DFT results

Co3Si2Ge2 (space group Cm) by SG4 → N(E) within ~0.4 eV of E_F 0.795 states/eV per atom
orthorhombic barium metasilicate (space group P2₁2₁2₁), substitutional vanadium on the Si site, 1 in every 8 substituted by hybrid DFT (HSE06) → ΔE_sub 1.16 eV
tetragonal uranium diantimonide (space group P4/nmm) by DFT (r2SCAN) → N(E) within ~0.4 eV of E_F 0.900 states/eV per atom, largest local spin magnetic moment μ_spin 2.012 μ_B [expt.: ordered moment 1.9 μB (for U, at a low temperature, by neutron diffraction, on a single crystal)]
Mg5Zn4 (space group I4/mmm), (100) surface, 4.4 Å film by DFT (r2SCAN) (remark: doubtful) → work function Φ 3.74 eV
orthorhombic Al₄P₃As (space group Amm2), neutral As vacancy, 32-atom supercell by DFT (r2SCAN) → total magnetization of the cell 0.999 μ_B, largest local spin magnetic moment μ_spin 0.066 μ_B
LaCoC2 (space group P41), Al substituting for Co, 25% Al by DFT (r2SCAN) → a 3.888 angstrom, c 14.68 angstrom, avg. dopant–NN distance (4 neighbors) 2.110 angstrom, ΔV_atom/V_atom 2.734 %
hexagonal Ag-In compound AgIn₃(112̄0) surface (space group P6̄m2), d_slab = 8.1 Å by hybrid DFT (HSE06) (remark: doubtful: the cells may differ in a second way, such as a distortion that only some of them made, so their differences needn't come from the stated change) → work function Φ 3.95 eV
monoclinic Hf₂SnSe₅Te (space group Cm) by rVV10 → average volume per atom 27.7 Å3/atom
tetragonal Li₂TlI₂Cl (space group I4̄2m) by HISS (remark: doubtful) → reciprocal of the direction-averaged inverse hole effective mass 1.102 mₑ
trigonal HfZrN (hafnium zirconium nitride) (space group P3m1), (112̄0) surface plane, d_slab = 4.8 Å by hybrid DFT (HSE06) → computed band gap 0.00 eV
orthorhombic Au-Ag-Bi-In compound Au₃Ag₂BiIn₂ (space group Fmmm) by HISS → computed band gap 0.00 eV
rhombohedral cadmium dichloride (space group R3̄m), free-standing 2D crystal, 2-layer slab by DFT (r2SCAN) → electron affinity (EA) 3.90 eV
orthorhombic Ca-Ni-Al-Ga compound Ca₂Ni₄Al₃Ga (space group C222) by DFT (LDA) → N(E) within ~0.4 eV of E_F 0.572 states/eV per atom
tetragonal FeSb₂O₆(100) surface (space group P4₂/mnm), d_slab = 7.0 Å by HISS → net magnetization 0.44 μ_B/atom
tetragonal Zr-Pt-Pd compound Zr₆PtPd(100) surface (space group I4/mmm), d_slab = 11.7 Å by r²SCAN+D3(BJ)-ATM (remark: doubtful: it includes the strain energy of another functional's geometry) → specific surface energy 1.87 J m⁻²
trigonal Mo₃VS₃Se₅ (space group P3m1), substitutional Sb on the Se site (site 4 of 5), 1 in every 15 substituted by PET-OMat-S (machine-learned potential) (remark: doubtful: it includes the strain energy of another functional's geometry) → ΔE_sub 1.54 eV
tetragonal magnesium carbodiimide (space group I4̄2d), substitutional B on the C site, 1 in every 8 substituted by r²SCAN+rVV10 → ΔE_sub 0.95 eV
tetragonal Sr₂Ca₂Bi₂S (strontium calcium bismuth sulfide) (space group I4/mmm), (100) surface plane, d_slab = 7.8 Å by DFT (PBEsol) → work function Φ 3.19 eV
triclinic CuFeBr₂I₂ (space group P1), substitutional Se on the I site (site 1 of 2), 1 in every 8 substituted by DFT (r2SCAN) → total magnetization of the cell 1 μ_B, largest local spin magnetic moment μ_spin 3.729 μ_B
rock-salt KCl (space group Fm-3m) by PET-OMAD-S (machine-learned potential) → bulk modulus B_0 18 GPa [expt.: bulk modulus 17.5 GPa (rocksalt, 298 K, isothermal, from compiled compressibilities)]
RhPt2, (001) film, about 12 Å thick, with Ir for the outermost Pt by DFT (PBEsol) → N(E) within ~0.2 eV of E_F 1.830 states/eV per atom
Zr3Ti2N5 (space group C2/m), Hf substituting for Zr (site 1 of 2), 1 in 15 by DFT (r2SCAN) (remark: doubtful: two programs disagree under PBEsol) → ΔE_sub -0.02 eV
triclinic Y₂CoS₂Te₂O₁₄ (space group P1̄) by HSE12s → computed widest band gap in the vicinity of the Fermi level 5.408 eV, computed energy separation between the highest filled and lowest empty states 5.408 eV, largest local spin magnetic moment μ_spin 2.741 μ_B
hexagonal HfNb₂WN₄ (hafnium niobium tungsten nitride) (space group P6̄m2), (112̄0) surface plane, d_slab = 5.9 Å by DFT (PBEsol) → specific surface energy 2.40 J m⁻²
tetragonal HfZrSi₂ (hafnium zirconium silicide) (space group P4/mmm), (110) surface plane, d_slab = 13.3 Å by optB88-vdW (remark: doubtful) → N(E) within ~0.2 eV of E_F 0.307 states/eV per atom
Pt2Cu (space group Cmcm) by TM → computed band gap 0.00 eV
Hf-Zr-Ag compound HfZrAg₂, (110)-oriented film, thickness of about 7 Å, with substitution of the outermost Zr by Ti by PBEsol+DMFT → maximum dynamically screened moment of a d shell in the paramagnetic state 1.066 μ_B, max. d-shell μ_inst 1.886 μ_B, m*/m_band 1.793
orthorhombic V-W-Mo compound V₃W₂Mo₃(100) surface (space group Immm), d_slab = 6.1 Å by HISS → N(E) within ~0.2 eV of E_F 0.507 states/eV per atom
hexagonal platinum ditelluride (space group P6₃mc), free-standing 2D crystal, 4-layer slab by rVV10 → N(E) within ~0.2 eV of E_F 0.354 states/eV per atom
SrCaNb2O6 (space group I-42m), (100) surface, 5.6 Å film by HSE12s → computed band gap 0.00 eV
ramsdellite TiO2 (space group Pnma), Pt substituting for Ti, 1 in 8 by DFT (r2SCAN) → ΔE_sub 8.38 eV
trigonal ZrMo₃S₅Te₃ (space group P3m1), substitutional As on the S site (site 4 of 5), 1 in every 20 substituted by rVV10 → ΔE_sub 2.14 eV